Computed values

- MoPd in Pmma, +4.5% biaxial strain in the (100) plane: OFR2 average DOS within approximately ±0.2 eV of the Fermi level 0.869 states/eV per atom, average band velocity magnitude at E_F 3.363 10⁵ m/s
- Pt3Ni5Ge3Si5 in Cm: r2SCAN+rVV10 average DOS within approximately ±0.4 eV of the Fermi level 0.301 states/eV per atom
- Ti2NbS3Te3 in P3m1, on the lattice of Hf2NbS3Te3: optB88-vdW average DOS within approximately ±0.2 eV of the Fermi level 0.659 states/eV per atom
- orthorhombic SnAg2SSe2 in Cmc21: r2SCAN (remark: doubtful: the gap is so narrow that the bands may be inverted) direction-averaged hole mass m_h (harmonic mean) 1.198 m_e
- AgCrP2S6 in P2/c: rev-vdW-DF2 (remark: not the ground state) average volume per atom 20.1 A^3/atom; vs experimental value: volume = 20.32 Å³/atom (diffraction)
- InAl3As2P2 in P3m1: r2SCAN average volume per atom 22.9 A^3/atom
- tetragonal HgPb3Se4 in P4/mmm: PET-OMAD-S (machine-learned potential) E_f -0.40 eV per atom
- trigonal Ga2ScLuO6 in P-3: MACE-MPA-0 (machine-learned potential) Hill shear modulus 80.54 GPa, Hill-averaged Young's modulus 208.0 GPa, c11 240.1 GPa, c12 114.9 GPa, c13 126.0 GPa, c33 288.8 GPa